Calculations on Y2CoNiSn [Pm, monoclinic] with DFT-PBEsol yield an average volume per atom of 19.5 Å^3/atom.
With optB88-vdW, we obtain for tetragonal YNbO4 [I41/a] an average volume per atom of 12.5 Å^3/atom. In experiments on YNbO4 (C2/c), the volume is 12.22 Å³/atom (diffraction).
Calculations on Mn6CoGe [C2/m] with DFT-r2SCAN (remark: doubtful) yield an average volume per atom of 12.6 Å^3/atom.
With PET-OMAD-S (machine-learned potential), we obtain for ordered Cd0.8Hg0.2S0.4Te0.6 [Cm, monoclinic] an average volume per atom of 30.2 Å^3/atom.
With DFT-PBEsol, we obtain for Pb6Se5 [C2/m, monoclinic] an average volume per atom of 29.3 Å^3/atom.
Calculations on Sr6Sb3O2 [I4/mmm, tetragonal] with MACE-MPA-0 (machine-learned potential) yield an average volume per atom of 30.8 Å^3/atom.
With PET-OMAD-S (machine-learned potential), we obtain for In2GaTe3 [I4/mmm] an average volume per atom of 27.6 Å^3/atom.
With DFT-PBEsol, we obtain for La2Ni3Au4 [Fmmm, orthorhombic] an average volume per atom of 17.7 Å^3/atom.
With SevenNet-0 (machine-learned potential), we obtain for Y2Sb [I4/mmm, tetragonal] an average volume per atom of 28.4 Å^3/atom.
With DFT-PBEsol, we obtain for Ir3Si2 [P-3m1] an average volume per atom of 14.0 Å^3/atom.
Calculations on Fe2Pt [I41/amd, tetragonal] with DFT-PBEsol yield an average volume per atom of 12.8 Å^3/atom.
Calculations on CaO4 [P2/m, monoclinic] with DFT-PBEsol yield an average volume per atom of 12.6 Å^3/atom.
With OFR2, we obtain for IrPdNi2Si2 [P4mm, tetragonal] an average volume per atom of 12.3 Å^3/atom.
Calculations on C40 TaGe2 with mBEEF yield an average volume per atom of 15.5 Å^3/atom. In the lab, it shows a volume of 15.79 Å³/atom (diffraction).
Calculations on ordered ZrBr1.5Cl0.5I2 [P1, triclinic] with rev-vdW-DF2 yield an average volume per atom of 35.9 Å^3/atom.
With DFT-r2SCAN, we obtain for Ga3N2P [P3m1, trigonal] an average volume per atom of 14.1 Å^3/atom.
With DFT-HSE06, we obtain for MgCd3HgSeTe4 [Cm] an average volume per atom of 33.7 Å^3/atom.
With MACE-MPA-0 (machine-learned potential), we obtain for Cd2ZnS2Se [Cmc21, orthorhombic] an average volume per atom of 25.3 Å^3/atom.
With PET-MAD-S 1.6 (machine-learned potential), we obtain for TiWB2 [Amm2, orthorhombic] an average volume per atom of 10.3 Å^3/atom.
Calculations on W2Se3Te [Pm] with rev-vdW-DF2 yield an average volume per atom of 22.7 Å^3/atom.
Calculations on TlCdF2Br [P4mm, tetragonal] with r2SCAN+rVV10 yield an average volume per atom of 23.6 Å^3/atom.
With SevenNet-l3i5 (machine-learned potential), we obtain for FePt5 [C2/m, monoclinic] an average volume per atom of 15.0 Å^3/atom.
Calculations on TaTi3Cu6Ga2 [Cm, monoclinic] with DFT-r2SCAN yield an average volume per atom of 14.0 Å^3/atom.
With r2SCAN+D3(BJ), we obtain for SrMgGe [Pnma, orthorhombic] an average volume per atom of 25.2 Å^3/atom.
Calculations on IrNi2Sb6 [P-31m, trigonal] with MACE-MPA-0 (machine-learned potential) yield an average volume per atom of 22.3 Å^3/atom.
With PET-OMAD-S (machine-learned potential), we obtain for Sr2LaIr6Si6 [Fmmm, orthorhombic] an average volume per atom of 17.4 Å^3/atom.
With DFT-PBEsol, we obtain for Ni7Li4Cu [Pm, monoclinic] an average volume per atom of 10.9 Å^3/atom.
Calculations on Li2B2SeS3 [C2] with DFT-PBEsol yield an average volume per atom of 15.2 Å^3/atom.
Calculations on TiRh2Au6 [Immm, orthorhombic] with DFT-r2SCAN yield an average volume per atom of 16.5 Å^3/atom.
Calculations on Mg3PtGa3Ge2 [P-62m, hexagonal] with MACE-MPA-0 (machine-learned potential) yield an average volume per atom of 18.2 Å^3/atom.
With DFT-PBEsol, we obtain for Zr4Rh3Co [Pm] an average volume per atom of 17.2 Å^3/atom.
With DFT-PBEsol, we obtain for BaLa3Te4 [Cmmm] an average volume per atom of 34.3 Å^3/atom.